Simulation summary

compound	space group	case	functional	remark	result	lab value
LiNiP2O7	C2	neutral O vacancy (site 4 of 4), 33-atom cell	hybrid DFT (HSE06)	-	net μ$_{spin}$ per cell 5 μB; maximum atom-resolved spin moment 1.708 μB	-
monoclinic Pt$_3$S$_2$Se$_4$	No. 12	neutral platinum vacancy (next to 4 S and 2 Se), supercell size: 27 atoms	DFT (LDA)	-	density of electronic states g(E) within roughly 0.4 eV on either side of the Fermi level 0.368 states/eV per atom	-
fcc Sr	-	-	DFT (r2SCAN)	-	volume 57 Å³/atom	volume 56.32 Å³/atom (diffraction)
CsCl-type MgAu	-	-	PET-MAD-S 1.6 (machine-learned potential)	-	bulk modulus B$_0$ 76 GPa	-
trigonal ordered Si$_{0.5}$Ge$_{0.25}$Sn$_{0.25}$	No. 156	arsenic replacing germanium (next to 1 Si and 3 Sn), 1 out of 8	PET-MAD-S 1.6 (machine-learned potential)	-	substitution energy -0.2 eV	-
C15 NbCr2	Fd-3m	-	DFT (PBE)	doubtful	density of electronic states g(E) within roughly 0.4 eV on either side of the Fermi level 1.035 states/eV per atom	-
orthorhombic IrSi (001)	-	d$_{slab}$ = 6.3 Å	DFT (PBE)	-	theoretical E$_{gap}$ 0.0 eV	-
α-GeTe	R3m	(11-20) surface, 16.6 Å film	HSEsol	-	theoretical E$_{gap}$ 0.9 eV	bulk GeTe (R3m): optical gap 0.8 eV (crystalline, approximate absorption edge, probably Burstein-shifted above the true gap)
monoclinic Mg$_2$SnBr$_6$	No. 12	2D sheet, 2-layer-thick film	PBE+D3(BJ)	-	IP 6.3 eV	-
orthorhombic TiCuAl$_4$	No. 65	lithium replacing copper, 1 out of 4	DFT (PBE)	doubtful: it includes the strain energy of another functional's geometry	substitution energy 0.5 eV	-
SnSi5	Imm2	-	PET-OMat-S (machine-learned potential)	without LO-TO splitting	maximum zone-center phonon frequency (no LO-TO splitting) 490 1/cm	-
hexagonal ordered W$_{0.5}$Mo$_{0.5}$Te$_2$	No. 187	antimony replacing tellurium (next to 3 Mo), 1 out of 16	rev-vdW-DF2	-	substitution energy 1.1 eV	-
In3GaSe3S	P3m1	neutral Ga vacancy, 32-atom cell, from the pure elements	PBE+D3(BJ)	-	formation energy E$_f$ 2.3 eV	-
tetragonal LaYB$_4$C$_4$	No. 83	-	DFT (PBEsol)	-	speed of sound (longitudinal, polycrystalline) 8.279 km/s; S-wave velocity of the polycrystalline material 4.956 km/s; Debye temperature (elastic) 741.2 K	-
monoclinic ordered Al$_{0.5}$Ga$_{0.5}$B$_2$N$_3$	No. 6	neutral boron vacancy (site 3 of 4), 24-atom host supercell, chemical potentials taken from the elemental phases	DFT (LDA)	doubtful: it includes the strain energy of another functional's geometry	formation energy E$_f$ 7.6 eV	-
BaSrBiSb5	P4/mmm	-	DFT (r2SCAN)	doubtful: it includes the strain energy of another functional's geometry	E$_{mix}$ (ref. BaSrBi$_6$ and BaSrSb$_6$, both P4/mmm) -2.986 meV atom⁻¹	-
tetragonal Ba$_2$TiNbO$_6$	No. 123	neutral barium vacancy, supercell size: 30 atoms	DFT (PBEsol)	doubtful: the average over energy may be far from the value at the Fermi level itself, and can even change the other way	density of electronic states g(E) within roughly 0.4 eV on either side of the Fermi level 0.134 states/eV per atom	-
CaSn	Cmcm	(100) surface, 9.6 Å film	DFT (PBE)	-	surface energy per unit area 0.8 J/m^2	-
cubic BN (110)	-	d$_{slab}$ = 3.8 Å	DFT (r2SCAN)	-	surface energy per unit area 3.2 J/m^2	-
Mo3CrN4	P-6m2	-	DFT (PBE)	doubtful	unit-cell parameter a 2.818 Å; lattice parameter c 11.17 Å; density 8.553 g/cm^3; mean NN distance 2.115 Å; shortest interatomic distance 2.058 Å	-
rhombohedral PtAgCu$_3$ (11-20)	No. 160	d$_{slab}$ = 8.2 Å	DFT (PBE)	doubtful	density of electronic states g(E) within roughly 0.2 eV on either side of the Fermi level 0.473 states/eV per atom	-
C38-type MnAlGe (100)	-	d$_{slab}$ = 9.7 Å	vdW-DF2	-	work function φ 4.5 eV	-
Sr2TiSnO6	Fm-3m	-	DFT (PBE)	doubtful: the cell and its end members may not have kept one structure	E$_{mix}$ (ref. SrTiO$_3$ and SrSnO$_3$, both Pm-3m) -2.684 meV atom⁻¹	-
Li2Pt	P6/mmm	(11-20) surface, 12.5 Å film	DFT (r2SCAN)	doubtful: it includes the strain energy of another functional's geometry	surface energy per unit area 0.9 J/m^2	-
α-cristobalite SiO2	P43212	(100) surface, 5.1 Å film	Vashishta (force field)	-	surface energy per unit area 0.4 J/m^2	SiO2 (amorphous): mean surface energy 0.26 J/m² (296 K, total surface energy (enthalpy), heat of solution)
tetragonal ordered Mo$_{0.75}$W$_{0.25}$Se$_3$	No. 75	-	HSEsol	doubtful: the step to a band edge, which was taken from another method's bands, may not hold here	theoretical E$_{gap}$ 0.7 eV	-
Mg2CdZn2O5	R3m	-	DFT (PBEsol)	-	heat of formation -1.8 eV per atom	-
ε-InSe	-	neutral indium interstitial, Se-rich chemical potentials, 32 atoms per supercell, biaxial ε$_∥$ = +2% in (0001)	PBEsol+D3	doubtful: it includes the strain energy of another functional's geometry	formation energy E$_f$ 2.5 eV	-
ordered GeTe$_{0.5}$S$_{0.5}$	-	2D sheet	DFT (LDA)	-	heat of formation -0.1 eV per atom	-
rhombohedral B$_6$P (10-11)	No. 166	d$_{slab}$ = 9.5 Å	PET-OMat-S (machine-learned potential)	-	surface energy per unit area 3.2 J/m^2	-
tetragonal MnFeGe$_4$	No. 97	-	PET-OMat-S (machine-learned potential)	-	elastic stiffness constant C$_{44}$ 48.63 GPa; ν (Hill average) 0.228; speed of sound (longitudinal, polycrystalline) 5.119 km/s; S-wave velocity of the polycrystalline material 3.038 km/s; Debye temperature (elastic) 409.1 K	-
GaAlN2	-	(11-20) film, about 8 Å thick, with B for the outermost Ga	DFT (PBE)	-	theoretical minimum direct band gap 2.094 eV	-